{"compound": "BiScO₃", "space_group": "No. 160", "lab value": "BiScO3 (C2): volume = 13.73 Å³/atom (diffraction)", "method": "PBE", "volume per atom [A^3/atom]": 15}